{"formula": "InGaAl₄P₆", "sg": "P3m1, No. 156", "case": "zinc replacing indium, 1 in every 4 substituted", "xc": "B3PW91", "remark": "doubtful: the k-mesh, or the interpolation on it, may be too coarse", "theoretical largest energy gap near the Fermi level [eV]": 1.624}
{"formula": "LiCaGaN₂", "sg": "P2₁/c, No. 14", "case": "cobalt replacing lithium, x_Co = 25%", "xc": "HSE06", "theoretical largest energy gap near the Fermi level [eV]": 1.834, "theoretical HOMO-LUMO energy gap ΔEHL [eV]": 1.834, "net μ_spin per cell [Bohr magnetons]": 2, "maximum local spin moment [Bohr magnetons]": 1.819}
{"formula": "delafossite CuGaO₂", "case": "zirconium replacing copper, x_Zr = 25%", "xc": "M06", "remark": "doubtful: the moment doesn't fit the electron count, so bands are partly filled on this k-mesh", "theoretical largest energy gap near the Fermi level [eV]": 1.285, "theoretical HOMO-LUMO energy gap ΔEHL [eV]": 0.000, "net μ_spin per cell [Bohr magnetons]": 1.148, "maximum local spin moment [Bohr magnetons]": 0.417, "experimental value": "undoped CuGaO2 (R-3m): band gap = 2.55 eV (powder, optical absorption)"}
{"formula": "YScIn2N4", "sg": "C2/m", "case": "Ge substituting for In (site 2 of 2), 25% Ge", "xc": "r2SCAN", "theoretical largest energy gap near the Fermi level [eV]": 1.470, "theoretical HOMO-LUMO energy gap ΔEHL [eV]": 0.000}
{"formula": "Al₂BP₃", "sg": "Cm, No. 8", "case": "tin replacing aluminum (site 1 of 4), 1 in every 24 substituted", "xc": "HSE06", "theoretical largest energy gap near the Fermi level [eV]": 1.612, "theoretical HOMO-LUMO energy gap ΔEHL [eV]": 0.000}
{"formula": "CsNaSe", "sg": "P4/nmm", "case": "neutral Se interstitial, 24-atom cell", "xc": "HSE06", "theoretical largest energy gap near the Fermi level [eV]": 2.972, "theoretical HOMO-LUMO energy gap ΔEHL [eV]": 2.972}
{"formula": "BaYF5", "sg": "P4/mmm", "xc": "HSE06", "theoretical largest energy gap near the Fermi level [eV]": 8.851, "theoretical HOMO-LUMO energy gap ΔEHL [eV]": 8.851}
{"formula": "Ta₂WMoO₁₁", "sg": "R3m, No. 160", "xc": "HSE06", "theoretical largest energy gap near the Fermi level [eV]": 4.165, "theoretical HOMO-LUMO energy gap ΔEHL [eV]": 4.165}
{"formula": "HfGe₃Si₂N₈", "sg": "R3m, No. 160", "case": "neutral vacant germanium site, 28-atom supercell", "xc": "HISS", "theoretical largest energy gap near the Fermi level [eV]": 3.048, "theoretical HOMO-LUMO energy gap ΔEHL [eV]": 3.048}
{"formula": "SrHfO₃", "sg": "Pnma, No. 62", "case": "calcium replacing hafnium, 1 in every 8 substituted", "xc": "PBEsol", "theoretical largest energy gap near the Fermi level [eV]": 4.100, "theoretical HOMO-LUMO energy gap ΔEHL [eV]": 0.000, "experimental value": "SrHfO3 (Pnma): band gap = 6.1 eV (film, spectroscopic ellipsometry)"}
{"formula": "LuSi2NbO8", "sg": "I-4", "case": "neutral Si vacancy (site 2 of 2), 48-atom cell", "xc": "r2SCAN+rVV10", "theoretical largest energy gap near the Fermi level [eV]": 1.640, "theoretical HOMO-LUMO energy gap ΔEHL [eV]": 1.106}
{"formula": "K₂CuP", "sg": "Cmcm, No. 63", "case": "neutral copper interstitial, 32-atom supercell", "xc": "HSE06", "theoretical largest energy gap near the Fermi level [eV]": 1.824, "theoretical HOMO-LUMO energy gap ΔEHL [eV]": 0.000}